DFT results

In experiments on BN (hexagonal (layered), P63/mmc), the smallest direct gap is 6.42 eV (film, 300 K, photocurrent excitation spectroscopy).
Task: estimate the DFT (r2SCAN) result for w-BN (P63mc).
Answer: calculated smallest direct gap 9.002 eV

Task: estimate the r2SCAN+rVV10 result for HfMo₂N₃ (P6₃/mmc) (+3% biaxial strain in the (11-20) plane).
Answer: electronic density of states near the Fermi level (within about 0.4 eV) 0.349 states/eV per atom

In experiments on Sn3N4 (Fd-3m), the bulk modulus is 149 GPa (γ, spinel, equation of state).
Q: What does DFT-PBEsol give for spinel Sn3N4 (Fd-3m)?
A: The B_0 is 177 GPa.

Q: What does SCAN give for a 2D form of WTe₂?
A: The conduction band minimum below the vacuum level is 3.63 eV.

Q: What does DFT-PBE give for Sr₂RhO₄ (I4/mmm) (at 6 GPa)?
A: The electronic density of states near the Fermi level (within about 0.2 eV) is 0.429 states/eV per atom, the spin polarisation in the vicinity of the Fermi level is -39.30 % and the maximum spin magnetic moment on a single atom is 0.634 μB.

Task: estimate the DFT (LDA) result for TiNbRu₄ (F4̄3m) (remark: doubtful: it includes the strain energy of another functional's geometry).
Answer: formation energy from the elements -0.06 eV/atom

In experiments on LiCl (Fm-3m), the static permittivity is 12 (table mostly at 300 K).
Task: estimate the DFT (LDA) result for rock-salt LiCl (Fm3̄m).
Answer: low-frequency dielectric constant 10.3

Q: What does DFT-PBEsol give for Cu₆GaGe (Pmm2) (on the lattice of Cu6GaSn)?
A: The electronic density of states near the Fermi level (within about 0.2 eV) is 0.295 states/eV per atom.

Q: What does PET-MAD-S 1.6+D3(BJ) (machine-learned potential) give for BiSbSeTe₂ (Cm)?
A: The formation energy from the elements is -0.26 eV/atom.

Task: estimate the GFN1-xTB (tight binding) result for ordered Ge₀.₁₂₅Si₀.₈₇₅ (R3).
Answer: average volume per atom 20.5 Å³ per atom

Q: What does WC give for Al₃P₂As (P3̄m1)?
A: The electronic density of states near the Fermi level (within about 0.2 eV) is 0.304 states/eV per atom.

Task: estimate the revPBE result for NbMoN₂ (Cm) (+2% biaxial strain in the (001) plane).
Answer: electronic density of states near the Fermi level (within about 0.4 eV) 0.391 states/eV per atom

Q: What does EAM (force field) give for PtAg₆CuAl₈ (Pmmm) (remark: doubtful: it relaxed to a cell whose proportions differ from the given one's by over 8%)?
A: The B_0 is 99 GPa.

Q: What does PW91 give for ZrPd₅ (F4̄3m) (remark: doubtful: it includes the strain energy of another functional's geometry)?
A: The formation energy from the elements is -0.41 eV/atom.

Q: What does DFT-PBE give for ordered Hf₀.₅Zr₀.₅S₂ (P2/m) (-2% biaxial strain in the (100) plane)?
A: The calculated smallest direct gap is 0.849 eV.

Measurements on unstrained BiI (C2/m) find a volume of 39.78 Å³/atom (diffraction).
Task: estimate the PBE+D3(BJ) result for β-BiI (C2/m) (+4.5% biaxial strain in the (001) plane).
Answer: average volume per atom 41.8 Å³ per atom